Computed values

* NiPdF₆ (nickel palladium fluoride) [R3̄, #148]: GGA-PBE volume 12.5 Å³ per atom
* UO2Cl2 [Pnma]: r2SCAN+U volume 21.6 Å³ per atom [measured: volume = 20.99 Å³/atom (diffraction)]
* NaSr2Ni2N3 [I4/mmm]: r²SCAN volume 17.2 Å³ per atom
* full-Heusler Fe₂TaGa, without spin polarization: r²SCAN volume 12.6 Å³ per atom
* CsNbNF₃ [C2/m, #12]: r²SCAN volume 18.5 Å³ per atom
* RbNiMoF6 [F-43m]: r2SCANh volume 14.9 Å³ per atom
* Rb₂ZnCrF₆ (rubidium zinc chromium fluoride) [P4/mmm, #123]: HSE06 volume 14.8 Å³ per atom
* Sr-Pd-Sn compound SrPd₄Sn₂ [I4/mcm, #140]: GGA-PBE volume 20.8 Å³ per atom